Task: estimate the BEEF-vdW result for Ta4NiCo (I422) (+1.5% uniaxial strain along [001]).
Answer: electronic density of states near the Fermi level (within about 0.2 eV) 0.974 states/eV per atom, total energy per atom referenced to zero strain 3.285 meV atom⁻¹ and uniaxial stress (tension positive) 4.516 GPa

Task: estimate the rVV10 result for NbTe2 (R3m).
Answer: electronic density of states near the Fermi level (within about 0.2 eV) 1.030 states/eV per atom and mean Fermi speed 2.351 10⁵ m/s

Task: estimate the r²SCAN+SOC result for Ag₂SbTi (P4/mmm, #123).
Answer: electronic density of states near the Fermi level (within about 0.2 eV) 0.570 states/eV per atom and mean Fermi speed 3.873 10⁵ m/s

Q: What does LDA+SOC give for AlHfS (P4/nmm, #129)?
A: The electronic density of states near the Fermi level (within about 0.2 eV) is 0.347 states/eV per atom.

Task: estimate the TM result for Ag₅Sn (P6̄2m, #189).
Answer: electronic density of states near the Fermi level (within about 0.2 eV) 0.323 states/eV per atom

Task: estimate the r²SCAN+SOC result for AlPdTi (P6₃/mmc, #194) (-1% (0001) biaxial strain).
Answer: electronic density of states near the Fermi level (within about 0.2 eV) 0.721 states/eV per atom, total energy per atom referenced to zero strain 2.352 meV atom⁻¹ and mean in-plane normal stress in the tension-positive convention -2.575 GPa

Q: What does HSE06 give for Ag₂CuRu (I4̄m2, #119)?
A: The electronic density of states near the Fermi level (within about 0.2 eV) is 0.352 states/eV per atom, the DOS spin polarization near E_F is -44.83 % and the maximum local spin moment is 2.081 Bohr magnetons.

Task: estimate the r²SCAN+rVV10 result for AgCaNi₂Zn₂ (P3̄m1, #164) (keeping the CaAu₂AgZn₂ lattice).
Answer: electronic density of states near the Fermi level (within about 0.2 eV) 0.552 states/eV per atom

Q: What does LDA give for ordered Zr₂In₀.₅Ga₀.₅ (C2/m, #12)?
A: The electronic density of states near the Fermi level (within about 0.2 eV) is 0.787 states/eV per atom.

Task: estimate the LAK result for GaMgSc₂ (P4/mmm, #123).
Answer: electronic density of states near the Fermi level (within about 0.2 eV) 0.833 states/eV per atom and mean Fermi speed 3.086 10⁵ m/s

Task: estimate the BLYP result for ilmenite CoO₃Ti.
Answer: electronic density of states near the Fermi level (within about 0.2 eV) 0.548 states/eV per atom, DOS spin polarization near E_F -100 % and maximum local spin moment 2.508 Bohr magnetons
In the lab, it shows an ordered moment of 3.08 μB (for Co, at 1.5 K, by neutron diffraction, on a powder).

Q: What does OFR2 give for AlGePt (F4̄3m, #216)?
A: The electronic density of states near the Fermi level (within about 0.2 eV) is 0.344 states/eV per atom and the mean Fermi speed is 8.848 10⁵ m/s.

Q: What does WC give for NiAs-type AlAs?
A: The electronic density of states near the Fermi level (within about 0.2 eV) is 0.210 states/eV per atom and the mean Fermi speed is 6.604 10⁵ m/s.

Task: estimate the AM05 result for Pd5Ge (C2/m) (on the lattice of Ni5Ge).
Answer: electronic density of states near the Fermi level (within about 0.2 eV) 0.586 states/eV per atom

Task: estimate the LDA result for ZrAgNi4 (F-43m).
Answer: electronic density of states near the Fermi level (within about 0.2 eV) 0.641 states/eV per atom

Q: What does OFR2 give for TaNi2Si2 (I4/mmm)?
A: The electronic density of states near the Fermi level (within about 0.2 eV) is 0.494 states/eV per atom.

Task: estimate the revTPSS result for BRh₂RuZr (P4/mmm, #123).
Answer: electronic density of states near the Fermi level (within about 0.2 eV) 0.587 states/eV per atom

Q: What does HISS+SOC give for AlAu₂Ca (P6₃/mmc, #194)?
A: The electronic density of states near the Fermi level (within about 0.2 eV) is 0.315 states/eV per atom.

Q: What does PBEsol give for CaGeNi (P4/nmm, #129)?
A: The electronic density of states near the Fermi level (within about 0.2 eV) is 0.716 states/eV per atom, the intraband plasma frequency ω_p (isotropic average) is 4.242 eV, the Drude ħω_p (ab-plane component) is 4.754 eV, the Drude plasma energy ħω_p along the c axis is 2.961 eV, the direction-averaged resistivity scaling figure of merit (ρ_0λ) is 11.80 10⁻¹⁶ Ω m² and the ρ_0λ within the basal plane is 9.290 10⁻¹⁶ Ω m².

Task: estimate the LDA result for NiRh₂ (Immm, #71).
Answer: electronic density of states near the Fermi level (within about 0.2 eV) 1.703 states/eV per atom and mean Fermi speed 2.691 10⁵ m/s

Task: estimate the PBEsol result for CrFeHf₂Mn₂ (C2/m, #12).
Answer: electronic density of states near the Fermi level (within about 0.2 eV) 0.907 states/eV per atom, DOS spin polarization near E_F 14.09 %, Voigt–Reuss–Hill shear modulus 75.42 GPa, VRH-averaged elastic modulus E 200.3 GPa, maximum local spin moment 1.220 Bohr magnetons and Hill-averaged Poisson ratio 0.328

Q: What does LDA give for Cu₃S₄Sb (P4̄3m, #215) (+2.4% strain along the [111] axis, no transverse cell relaxation)?
A: The electronic density of states near the Fermi level (within about 0.2 eV) is 0.308 states/eV per atom.

Task: estimate the HSE06 result for CuSi₂Ta (P4/nmm, #129) (keeping the HfCuSi₂ lattice).
Answer: electronic density of states near the Fermi level (within about 0.2 eV) 0.187 states/eV per atom

Task: estimate the PBEsol result for La2PdSn3 (Cm).
Answer: electronic density of states near the Fermi level (within about 0.2 eV) 0.606 states/eV per atom, Voigt–Reuss–Hill shear modulus 30.55 GPa, VRH-averaged elastic modulus E 80.49 GPa, intraband plasma frequency ω_p (isotropic average) 1.960 eV, direction-averaged resistivity scaling figure of merit (ρ_0λ) 36.46 10⁻¹⁶ Ω m² and Hill-averaged Poisson ratio 0.317

Q: What does HSE06 give for CuNiSi₂Zr (I4̄m2, #119)?
A: The electronic density of states near the Fermi level (within about 0.2 eV) is 0.194 states/eV per atom, the Voigt–Reuss–Hill shear modulus is 95.07 GPa, the VRH-averaged elastic modulus E is 240.3 GPa, the C11 is 266.0 GPa, the C12 is 107.4 GPa and the C13 is 123.9 GPa.

Q: What does PBEsol give for Zr2GeC (R3m)?
A: The electronic density of states near the Fermi level (within about 0.2 eV) is 0.442 states/eV per atom, the mean Fermi speed is 5.037 10⁵ m/s, the Voigt–Reuss–Hill shear modulus is 94.27 GPa, the VRH-averaged elastic modulus E is 234.2 GPa, the C11 is 271.7 GPa and the C12 is 78.36 GPa.

Q: What does r²SCAN give for Co₂HfSi₂ (I4/mmm, #139) (-1% (110) biaxial strain)?
A: The electronic density of states near the Fermi level (within about 0.2 eV) is 0.435 states/eV per atom, the total energy per atom referenced to zero strain is 3.757 meV atom⁻¹ and the mean in-plane normal stress in the tension-positive convention is -4.633 GPa.

Q: What does HSE06 give for LuPd2Ga2 (I4/mmm)?
A: The electronic density of states near the Fermi level (within about 0.2 eV) is 0.444 states/eV per atom.

Q: What does r²SCAN+SOC give for AgCuZr₆ (Pm3̄, #200)?
A: The electronic density of states near the Fermi level (within about 0.2 eV) is 1.219 states/eV per atom.

Task: estimate the LDA (VWN) result for CdLaZn₄ (P4/mmm, #123).
Answer: electronic density of states near the Fermi level (within about 0.2 eV) 0.452 states/eV per atom

Q: What does r²SCAN give for ScCu4In (F-43m)?
A: The electronic density of states near the Fermi level (within about 0.2 eV) is 0.098 states/eV per atom.

Q: What does PBEsol give for BiPtTe (Pmn2₁, #31)?
A: The electronic density of states near the Fermi level (within about 0.2 eV) is 0.519 states/eV per atom.